[r²SCAN] YRe4B4 (No. 86): ρ = 12.63 g/cm^3, E_compound − E_competing phases = 37 meV per atom, E_coh per atom = 6.98 eV atom⁻¹, N(EF) = 0.39 per eV per atom
[HSE] thortveitite-type indium disilicate: cell volume per atom = 12 Å³ per atom [measured: volume 11.89 Å³/atom (300 K, diffraction)]
[r²SCAN] KPbO(BO3) (No. 11): magnetization M = 0.0 Bohr magnetons per atom
[r²SCAN] URuP (No. 62): cell volume per atom = 17 Å³ per atom
[GGA-PBE] Ce3Ni2B2N3 (No. 139): ρ = 7.69 g/cm^3, E_compound − E_competing phases = -6 meV per atom, E_coh per atom = 6.20 eV atom⁻¹, N(EF) = 1.02 per eV per atom
[r2SCAN+U] Rb2MnICl3 (No. 107): maximum atomic magnetic moment μ_max = 4.44 μB, volume magnetization μ0M = 0.00 T, E(lowest non-FM order) − E(FM) = -23 meV per magnetic atom
[r²SCAN] RbMnCrS2 (Cccm): calculated Eg (direct) = 1.38 eV
[r²SCAN] AgCo3CrSe5 (R3m): maximum atomic magnetic moment μ_max = 2.96 μB, volume magnetization μ0M = 0.00 T, unsigned degree of spin polarisation at EF = 0.0 %, E(lowest non-FM order) − E(FM) = -108.9 meV per magnetic atom